Calculated properties

Crystal	Space group	Case	measured	Theory	Remark	Result
monoclinic WAlO4	C2/m, #12	[100]–[010] shear strain: +4.5%	-	DFT-r2SCAN	without LO-TO splitting	top zone-centre optical mode 897 cm^-1
hexagonal Mg5ZnO6	P-6m2, #187	-	-	PET-OMAD-S (machine-learned potential)	-	cell volume per atom 11.1 A^3/atom
Mn6N	P-31m	+1.6% biaxial strain in the (0001) plane, other dimensions held	-	DFT-HSE06	-	frequency of the lowest Γ-point optical mode (negative values denote imaginary frequencies) -60.31 cm^-1
Rb2Ag2SeTe	P-6m2	-	-	DFT-PBEsol	-	cell volume per atom 31.1 A^3/atom
monoclinic YAgGe2S4	P2/m, #10	-	-	r2SCAN+rVV10+SOC	-	directional harmonic mean hole mass ⟨1/mh*⟩⁻¹ 0.255 m₀
zinc-blende AlP	F-43m	+4.5% shear strain between [110] and [001]	-	TM	-	energy difference ΔE with respect to the unstrained lattice 7.897 meV/atom; shear stress 2.780 GPa
orthorhombic BaBi2S4	Cmcm, #63	-	-	DFT-HSE06	-	ρ_calc 5.924 g cm⁻³; mean distance to the closest neighbouring atom 2.806 angstrom; a 4.101 angstrom; b-axis length 13.50 angstrom; lattice constant c 13.84 angstrom; ⟨dNN⟩ (Ba site, 6-fold coordination) 3.180 angstrom
rhombohedral Ca2AsPS6	R3, #146	+1% (0001) biaxial strain	-	HSE06+D3	-	calculated minimum direct energy gap 3.538 eV; energy difference ΔE with respect to the unstrained lattice 1.060 meV/atom; average in-plane stress (tensile positive) 0.766 GPa
rhombohedral Ir4Bi4SeS3	R3, #146	-	-	PET-MAD-S 1.6 (machine-learned potential)	-	cell volume per atom 20.2 A^3/atom
BaAg2TiF8	P2/m	+0.75% biaxial strain in the (100) plane	-	DFT-r2SCAN	doubtful: two programs disagree under PBEsol	minimum first-shell distance around Ba 2.607 angstrom; distance from barium to the furthest atom in its first coordination sphere 2.757 angstrom
rhombohedral In2Ga3Al2Sb7	R3m, #160	-	-	DFT-r2SCAN	-	ρ_calc 5.179 g cm⁻³; mean distance to the closest neighbouring atom 2.691 angstrom; a 4.431 angstrom; lattice constant c 76.09 angstrom; ⟨dNN⟩ (Sb site, 4-fold coordination) 2.716 angstrom
tetragonal Ta4C	I4_1/amd, #141	-	-	DFT-HSE06	-	E_f -0.14 eV atom⁻¹
MgCd4SSe4	R3m	-	-	PET-OMAD-S (machine-learned potential)	-	c44 12.42 GPa; ν_VRH 0.372; aggregate compressional wave velocity VP 3.743 km/s; polycrystalline transverse sound velocity 1.690 km/s; θD from elastic constants 189.0 K
S	C2221	-0.75% biaxial strain in the (001) plane	unstrained S (Fddd): volume = 25.76 Å³/atom (298 K, diffraction)	DFT (LDA)	-	cell volume per atom 21.7 A^3/atom
Ti2MoZn3	P4/mmm	-	-	DFT-PBEsol	-	compression modulus 144 GPa
orthorhombic B5N4As	Imm2, #44	-	-	GFN1-xTB (tight binding)	-	polycrystalline transverse sound velocity 7.665 km/s; θD from elastic constants 1298 K
monoclinic Fr2AgAuS2	C2/m, #12	-	-	DFT-PBEsol	-	direction-averaged optical dielectric constant 4.559; direction-averaged n(0) 2.135
YAu2Si2	I4/mmm	-	-	PET-OMat-S (machine-learned potential)	-	cell volume per atom 18.7 A^3/atom
tetragonal BaCdGa3	I-4m2, #119	-	-	vdW-DF2	-	cell volume per atom 28.4 A^3/atom
rhombohedral CdZnSeTe	R3m, #160	-	-	PBE0	-	calculated energy band gap 1.47 eV
PbZn3Se2Te2	Cm	-	-	DFT-HSE06	-	calculated energy band gap 1.57 eV
rhombohedral Sc4Ir2Pt	R-3m, #166	-	-	MACE-MPA-0 (machine-learned potential)	-	E_f -0.99 eV atom⁻¹
cubic MoRu	Pm-3m, #221	lattice parameters set to VRu values	unstrained Mo0.5Ru0.5 (alloy): band gap = 0 eV (a metal, no gap)	MS0	-	calculated energy band gap 0.00 eV
BaFe2Si2N	I4/mmm	-	-	r2SCAN+SOC	-	calculated energy band gap 0.00 eV